Calculated properties

HfPt2Se3Te3 (P3m1, No. 156) was studied in rVV10, where its bulk modulus equals 44 GPa.
Y2In3Ga3N8 (P3m1, No. 156) was studied in DFT (PBEsol), where its hole effective mass mh* harmonically averaged over directions equals 0.385 m0, its Voigt–Reuss–Hill shear modulus equals 41.36 GPa, its VRH-averaged elastic modulus E equals 112.9 GPa, its elastic stiffness constant C11 equals 213.4 GPa and its elastic stiffness constant C12 equals 95.64 GPa.
SrCaSb4 (P-1, No. 2) (ε_biax = +1% in the (001) plane) was studied in AM05 (remark: doubtful), where its electronic density of states near the Fermi level (within about 0.4 eV) equals 0.315 states/eV per atom.
Within r2SCAN meta-GGA, W5GeSi4 (P4/mmm, No. 123) (remark: doubtful) is found to have an electronic density of states near the Fermi level (within about 0.2 eV) of 0.869 states/eV per atom.
Within optB88-vdW, ZrHf2S2Se4 (P-3m1, No. 164) is found to have a formation energy per atom of -1.58 eV per atom.
Within HSE06+D3, AuPS2 (Pm) (+2% biaxial strain in the (100) plane, other dimensions held) is found to have a theoretical minimum direct band gap of 1.576 eV, a strain energy Es of 7.676 meV/atom and an average in-plane stress (tensile positive) of 2.418 GPa.
Within RPA@r²SCAN, CdSnF6 (P312, No. 149) is found to have a formation energy per atom of -2.54 eV per atom.
Within HSE06 hybrid DFT, Mg2NiAu4 (I4/mmm, No. 139) is found to have a formation energy per atom of -0.32 eV per atom.
VW3CN3 (Pmm2) was studied in DFT-LDA, where its electronic density of states near the Fermi level (within about 0.2 eV) equals 0.409 states/eV per atom.
hexagonal ZrO (P-62m, No. 189) ([0001], [1-100] shear strain component = +5.4%) was studied in LDA (VWN), where its electronic density of states near the Fermi level (within about 0.2 eV) equals 0.072 states/eV per atom.
RbCdIrH6 (F-43m, No. 216) was studied in revTPSS, where its formation energy per atom equals 0.04 eV per atom.
Within SG4, Au2GaAlO4 (Pmma, No. 51) is found to have a volume per atom of 11.5 Å3/atom.
Within DFT-LDA, rutile GeO2 (P42/mnm, No. 136) ([001], [100] shear strain component = +3.6%) is found to have a direction-averaged optical dielectric constant of 4.322 and a static refractive index n(0) averaged over directions of 2.079. When unstrained GeO2 (P42/mnm) is measured, the electronic permittivity is 4.1 (in the basal plane). When unstrained GeO2 (tetragonal, rutile, P42/mnm) is measured, the refractive index is 2.05.
Within mBEEF, Sr2Se3 (I41md) (at 3 GPa) is found to have a volume per atom of 27.2 Å3/atom.
Within HSE06 hybrid DFT, Zr4Mo4Al3Ga (Amm2) (+2.4% biaxial strain in the (001) plane, other dimensions held) (remark: doubtful) is found to have a strain energy Es of 22.54 meV/atom.
LuScCu2O2Te2 (P4mm, No. 99) was studied in DFT (PBEsol), where its bulk modulus equals 89 GPa.